DFT-PBE gives zirconium monobromide (P-3m1) a volume per atom of 27.8 A^3/atom. When ZrBr (R-3m) is measured, the volume is 24.86 Å³/atom (diffraction). r2SCAN+U gives Na2LiNi3O6 (sodium lithium nickel oxide) (P-1) a volume per atom of 9.4 A^3/atom. r2SCAN+rVV10 gives body-centered cubic phosphorus a formation energy from the elements of 0.85 eV atom⁻¹. Measurements on P (red) find a formation enthalpy of -18.41 kJ/mol (298 K, relative to white phosphorus). DFT-r2SCAN gives manganese bismuth (P63/mmc) a formation energy from the elements of 0.00 eV atom⁻¹. Experiment gives MnBi (NiAs type, P63/mmc) a formation enthalpy of -20.1 kJ/mol (298 K). r2SCAN+U predicts that olivine ferric phosphate (metal: Li) has a cathodic limit vs. Li of 3.57 V and a Li capacity of the first reduction step of 59 mAh/g. r2SCAN+rVV10 predicts that Cs2LaReO6 (cesium lanthanum rhenium oxide) (Fm-3m) has a net magnetization of 0.00 μ_B/atom. DFT-PBE predicts that K2PtTe2 (Immm) has a net magnetization of 0.00 μ_B/atom. DFT-HSE06 predicts that K2ThO3 (P63/mcm) has a computed VBM–CBM gap of 4.35 eV. r2SCAN+rVV10 gives TlRhTeBr2 (C2/m) a density ρ of 7.22 g/cc and an atomization energy per atom of 3.41 eV atom⁻¹. DFT-PBE predicts that LiAuO2 (Pmna) has a net magnetization of 0.00 μ_B/atom. DFT-r2SCAN gives intermetallic CaMgZnBi2 (P3m1) an effective mass of electrons of 0.07 m0. r2SCAN+U gives SrMnO3 (Pm-3m) a shear modulus of 128.6 GPa and an E of 314 GPa. DFT-HSE06 gives AgAsP2S6 (P-31c) a computed VBM–CBM gap of 2.00 eV. r2SCAN+rVV10 predicts that Li3CaVN3 (lithium calcium vanadium nitride) (R-3) has a formation energy from the elements of -1.07 eV atom⁻¹. DFT-PBE gives Y2Hf3Os2Ir3 (P4/mmm) an energy relative to competing phases of 8 meV/atom. DFT-r2SCAN predicts that ClCsO6U2 (Cmmm) has a density ρ of 5.51 g/cc, an energy relative to competing phases of 59 meV/atom and an atomization energy per atom of 5.99 eV atom⁻¹. DFT-r2SCAN gives Ce3Ga2B12 (cerium gallium boride) (I4/mmm) a volume per atom of 12.3 A^3/atom. DFT-HSE06 gives NaSrBiO3 (sodium strontium bismuth oxide) (P31) a computed VBM–CBM gap of 3.55 eV. r2SCAN0 predicts that YP3O9 (C2221) has a computed VBM–CBM gap of 8.87 eV. DFT-r2SCAN predicts that GdIr2B2 (gadolinium iridium boride) (I4/mmm) has a formation energy from the elements of -0.75 eV atom⁻¹. r2SCAN+U predicts that Cl4IKTi2 (C2/m) has a net magnetization of 0.00 μ_B/atom. DFT-r2SCAN predicts that LiMn4GaSe6 (P63) has a largest atomic magnetic moment of 4.25 Bohr magnetons, a Js of 0.00 T and an energy by which FM order is favored over the best competing order of -99 meV per magnetic atom. rev-vdW-DF2 gives Cl4O4S3 (P1) a computed smallest direct gap of 2.55 eV. DFT-r2SCAN predicts that elpasolite F6GaNaRb2 has a volume per atom of 14.7 A^3/atom.